Computed values

HSE run on monoclinic magnesium lead tin telluride MgPbSn2Te4 (P2/m, #10), Pb-site Sb, 1/4 substitution finished: computed E_gap (HOMO-LUMO) = 0.000 eV, maximum local spin moment = 0.375 Bohr magnetons
r²SCAN run on Hf4GeSi (I422), (100) surface, 6.5 Å film finished: surface energy = 2.69 J m-2
r2SCAN+SOC run on β-zirconium monosilicide, Si-site In, 1/12 substitution finished: substitution energy = 1.68 eV
r²SCAN run on monoclinic TaTe2Br2(1 1 0) surface (C2/m, #12), 11.1 Å slab finished: work function Φ = 5.13 eV
GGA-PBEsol run on triclinic Hg3Cd4Se2Te5 (P1, #1), neutral Te vacancy (site 5 of 5), 28-atom supercell, referenced to the pure elements finished: formation energy = 1.52 eV
HSE run on orthorhombic intermetallic Co4PtNi(1 1 0) surface (Pmm2, #25), 4.1 Å slab finished: computed band gap Eg = 0.00 eV
GGA-PBEsol run on rhombohedral intermetallic Ti4Ru(11-20) surface (R-3m, #166), 6.6 Å slab finished: surface energy = 2.27 J m-2
MACE-MPA-0 (machine-learned potential) run on trigonal cobalt aluminum silicide Co2AlSi2 (P-3m1, #164), Al-site Pd, 1/6 substitution finished: substitution energy = 1.16 eV
r²SCAN run on tetragonal tantalum cobalt silicide Ta4CoSi (I422, #97) finished: near-Fermi-level density of states (DOS, window half-width ≈ 0.4 eV) = 0.797 states/eV per atom
r²SCAN run on orthorhombic sodium copper titanium sulfide NaCuTiS3 (Pnma, #62) finished: cell length a = 12.88 angstrom, b = 3.573 angstrom, unit cell dimension c = 9.586 angstrom; vs measured: a = 12.738, b = 3.554, c = 9.539 Å (single crystal, single-crystal X-ray diffraction, on the paper's own axes)
r²SCAN run on triclinic GeCr2VSe4S2 (P1, #1) finished: computed band gap Eg = 0.00 eV
GGA-PBEsol run on orthorhombic In4GeS3 (Pmmn, #59) finished: computed band gap Eg = 0.00 eV